cubic CdSe in F-43m, #216 by SCAN => cell volume per atom 29 Å3/atom [expt.: CdSe (P63mc): volume 28.05 Å³/atom (diffraction)]
α-AlF3 in R-3c, at 2.5 GPa by DFT (PBEsol) => cell volume per atom 10 Å3/atom [expt.: AlF3 (R-3c) at ambient pressure: volume 10.92 Å³/atom (diffraction)]